DFT results

## MgHg2Zn3S6 (magnesium mercury zinc sulfide) [P3m1], pressurized to 1 GPa
r2SCAN results
remark: without LO-TO splitting
highest optical phonon frequency at Γ: 396 cm^-1

## zinc metasilicate [Pm-3m]
rigid-ion Morse (force field) results
remark: without LO-TO splitting
highest optical phonon frequency at Γ: 866 cm^-1

## C15 TiCo2 [Fd-3m], +3.6% shear strain between [001] and [110]
r2SCAN results
remark: without LO-TO splitting
highest optical phonon frequency at Γ: 387 cm^-1

## In2CdSiO6 [R3], +2.25% (0001) biaxial strain
r2SCAN+D4 results
remark: without LO-TO splitting
highest optical phonon frequency at Γ: 679 cm^-1

## Al5Zn intermetallic [P-6m2]
PET-MAD-S 1.6 (machine-learned potential) results
remark: without LO-TO splitting
highest optical phonon frequency at Γ: 319 cm^-1

## Hf2RuCu intermetallic [Fm-3m], uniaxial strain ∥ [110]: +0.8%
PET-OMAD-S (machine-learned potential) results
remark: without LO-TO splitting
highest optical phonon frequency at Γ: 158 cm^-1

## VTl2F4 (vanadium thallium fluoride) [I4/mmm]
HISS results
remark: without LO-TO splitting
highest optical phonon frequency at Γ: 460 cm^-1

## In5GaAs2Sb4 [C2], +4.5% biaxial strain in the (001) plane, other dimensions held
SOGGA results
remark: without LO-TO splitting
highest optical phonon frequency at Γ: 191 cm^-1

## ScIn2AlN4 (scandium indium aluminum nitride) [Cmmm]
SevenNet-0 (machine-learned potential) results
remark: without LO-TO splitting
highest optical phonon frequency at Γ: 632 cm^-1

## Zr4CdAg intermetallic [P4/mmm]
HSE06 results
remark: without LO-TO splitting
highest optical phonon frequency at Γ: 206 cm^-1

## LuSc3GaN5 (lutetium scandium gallium nitride) [R3m]
r2SCAN results
remark: without LO-TO splitting
highest optical phonon frequency at Γ: 663 cm^-1

## CrSi2 [Fddd]
HSE06 results
remark: without LO-TO splitting
highest optical phonon frequency at Γ: 529 cm^-1
observed: CrSi2 (P6222): highest zone-centre phonon = 456 cm⁻¹ (the highest Raman-active mode, at 295 K, by Raman spectroscopy, on a single crystal)